First-principles data

Formula; Symmetry; Case; Theory; Remark; Result; measured
iron gallium germanide Fe6GaGe; P-6m2; neutral N interstitial (N(i)), supercell size: 24 atoms, reference: pure elements; HSE06; doubtful: it includes the strain energy of another functional's geometry; E_form 0.7 eV; -
Pd7Cu3; C2/m; neutral Pd vacancy (site 1 of 4), 30-atom cell, Pd-rich; HSE06; doubtful: it includes the strain energy of another functional's geometry; E_form 1.2 eV; -
vanadium selenide V2Se3; P21/m; (010) surface, 11.4-Å-thick slab; r2SCAN; -; theoretical band gap 0.0 eV; -
AlIn5P4Sb2; P1; Ge dopant on a P site (Ge(P)) (site 2 of 4), 1/8 substitution; PBEsol; -; energy of substitution 1.1 eV; -
intermetallic Au3AgSn3; R-3; (10-11) surface, 12.9-Å-thick slab; HISS; doubtful: it includes the strain energy of another functional's geometry; surface energy γ 0.5 J/m^2; -
intermetallic SrPd; P21/m; -; revTPSS; -; electronic DOS in a window of about ±0.4 eV centered on the Fermi energy 0.361 states/eV per atom; -
intermetallic NbGa; I41/amd; (001) surface, 4.9-Å-thick slab; r2SCAN; -; electronic DOS in a window of about ±0.2 eV centered on the Fermi energy 0.335 states/eV per atom; -
CaP2Pt7Sb2; I4/mmm; -; PBEsol; -; electronic DOS in a window of about ±0.4 eV centered on the Fermi energy 0.354 states/eV per atom; -
magnesium lead sulfide MgPb4S5; C2/m; Al dopant on a Pb site (Al(Pb)) (site 1 of 2), 1/12 substitution; r2SCAN; -; "lattice parameter a 7.041 Å; unit-cell parameter b 4.000 Å; c-axis length 17.25 Å; average distance from the dopant site to its 6 nearest neighbors 2.494 Å; lattice volume change on a per-atom basis -2.913 %"; -
intermetallic Fe5Ga; C2/m; (100) surface, 10.4-Å-thick slab; HSE06; -; workfunction 3.8 eV; -
CoSn; P63/mmc; (10-10) surface, 13.3 Å film; PBEsol; -; surface energy γ 1.4 J/m^2; -
magnesium manganese oxide Mg6MnO8; Fm-3m; Na dopant on a Mg site (Na(Mg)), doped with 4.17% sodium; PBEsol; -; "total spin moment per cell 11 Bohr magnetons; maximum site-projected spin moment 2.508 Bohr magnetons"; -
strontium indium iodide SrIn2I4; C2/m; (100) surface, 12.2-Å-thick slab; HSE12; -; EA 2.9 eV; -
Al3As2Ga2N3; C2; -; PBEsol; doubtful; hole effective mass mh* harmonically averaged over directions 2.368 m_e; -
hexagonal CoGeMn; P63/mmc; vanadium dopant on a Mn site, 1/12 substitution; BLYP; -; "electronic DOS in a window of about ±0.4 eV centered on the Fermi energy 0.885 states/eV per atom; spin polarization around the Fermi energy -11.29 %; total spin moment per cell 36.06 Bohr magnetons; maximum site-projected spin moment 2.908 Bohr magnetons"; -
tantalum aluminum boride Ta3AlB8; P6/mmm; Cl dopant on a B site (Cl(B)) (site 1 of 2), doped with 12.5% chlorine; r2SCAN; -; "average distance from the dopant site to its 3 nearest neighbors 2.527 Å; lattice volume change on a per-atom basis 21.29 %"; -
cobalt tungsten phosphide CoWP2; P63/mmc; -; LDA; doubtful; electronic DOS in a window of about ±0.2 eV centered on the Fermi energy 0.420 states/eV per atom; -
ordered Cd0.4Hg0.6Se0.4Te0.2S0.4; Pm; -; Stillinger-Weber (force field); -; incompressibility 54 GPa; -
intermetallic Sc2FePt; Fm-3m; neutral Fe monovacancy (V(Fe)), calculated in a cell of 32 atoms; HSE06; -; "electronic DOS in a window of about ±0.4 eV centered on the Fermi energy 0.587 states/eV per atom; spin polarization around the Fermi energy -36.53 %; maximum site-projected spin moment 1.928 Bohr magnetons"; -
intermetallic LiTaCoGa; F-43m; Mo dopant on a Ta site (Mo(Ta)), 1/8 substitution; MS-PBEl; -; "total spin moment per cell 0.988 Bohr magnetons; maximum site-projected spin moment 0.287 Bohr magnetons"; -
SrCd2; Imma; -; r2SCAN+D3(BJ)-ATM; -; formation energy per atom -0.4 eV atom⁻¹; -
As3BrHg2; C2/c; -; r2SCAN; -; "lattice parameter a 8.189 Å; unit-cell parameter b 9.364 Å; c-axis length 8.263 Å; mass per unit volume 7.483 g/cm^3; avg. NN distance rNN 2.600 Å; β angle of the conventional unit cell 98.60 °"; a = 8.091, b = 9.3, c = 8.108 Å (on the paper's own axes)
calcium zinc germanide Ca2Zn3Ge; Pmc21; -; PET-OMat-S (machine-learned potential); -; incompressibility 46 GPa; -
Cd3S4Se2Zn3; P1; -; HSE06; -; "mass per unit volume 4.786 g/cm^3; avg. NN distance rNN 2.424 Å; lattice parameter a 7.013 Å; unit-cell parameter b 7.013 Å; c-axis length 7.071 Å; average nearest-neighbor distance around Zn (CN = 4) 2.431 Å"; -
AsB4P2Sb; Cm; -; PBEsol; -; wavenumber of the lowest-lying optical phonon at the Brillouin zone centre (negative if imaginary) 121.3 cm-1; -
BeGeSb2; I-42d; (110) surface, 8.2-Å-thick slab; MS-B86bl; -; valence band maximum below the vacuum level 4.6 eV; -
fcc ruthenium monohydride; -; Fe dopant on a Ru site (Fe(Ru)), 1/16 substitution; r2SCAN; -; "lattice parameter a 3.964 Å; average distance from the dopant site to its 6 nearest neighbors 1.983 Å; lattice volume change on a per-atom basis -0.448 %"; -
intermetallic VNi2Zn; Cmmm; -; HSE06; -; incompressibility 188 GPa; -
TaNb2Si2; P4/mbm; neutral Ta vacancy, 30-atom cell; TM; -; electronic DOS in a window of about ±0.4 eV centered on the Fermi energy 0.450 states/eV per atom; -
intermetallic IrRhNi2Al4; R-3m; (11-20) surface, 4.2-Å-thick slab; r2SCAN; -; electronic DOS in a window of about ±0.2 eV centered on the Fermi energy 0.547 states/eV per atom; -
lanthanum bismuth sulfide La3Bi2S; P-3m1; Se dopant on a S site (Se(S)), 1/4 substitution; HSE06; -; energy of substitution 0.1 eV; -
rubidium osmium fluoride Rb2OsF6; Fm-3m; (110) surface, 12.2-Å-thick slab; HSE12; doubtful: this k-mesh is coarse for a metal; valence band maximum below the vacuum level 6.3 eV; -